Simulation summary

In the lab, K2Se3 (Cmc21) shows a = 7.692, b = 10.408, c = 7.717 Å (diffraction, on the paper's own axes) and a density of 3.31 g/cm³ (directly measured, not X-ray density). At the DFT-PBEsol level, K2Se3 (space group Cmc21) shows a lattice constant a of 7.474 Å, a lattice constant b of 10.49 Å, a lattice constant c of 7.460 Å, a density of 3.578 g/cm³ and a mean distance to the nearest neighbour of 2.764 Å.